Computed values

- BaSrAg4 in Immm: r²SCAN mean atomic volume 28.2 Å^3/atom
- CdZnGe2Bi4 in I-4: DFT-LDA mean atomic volume 31.5 Å^3/atom
- ZrTiSi4 in C2/m: r²SCAN mean atomic volume 15.3 Å^3/atom
- CrB-type SrSi: r²SCAN mean atomic volume 27.7 Å^3/atom [measured: volume = 27.64 Å³/atom (diffraction)]
- Sc2RhZn in Fm-3m: r²SCAN mean atomic volume 17.4 Å^3/atom
- wurtzite CdSe: HSEsol mean atomic volume 27.9 Å^3/atom [measured: volume = 28.05 Å³/atom (diffraction)]
- InGa2Bi3 in I-4m2: PET-OMAD-S (machine-learned potential) mean atomic volume 33.7 Å^3/atom
- Hf6NiGe2 in P-62m, uniaxial strain ε = -1% along [0001]: PET-OMAD-S (machine-learned potential) mean atomic volume 18.5 Å^3/atom
- TeBr3 in Cm: PET-OMat-S+D3(BJ) (machine-learned potential) mean atomic volume 33.6 Å^3/atom
- KBa2InBr6 in R3: HSE mean atomic volume 43.5 Å^3/atom
- BaMgAg2V2O8 in P-3, uniaxial strain ε = +0.75% along [1-100]: r²SCAN mean atomic volume 13.6 Å^3/atom
- ScAlN2 in P3m1, uniaxial strain ε = -0.75% along [11-20]: PET-MAD-S 1.6 (machine-learned potential) mean atomic volume 12.3 Å^3/atom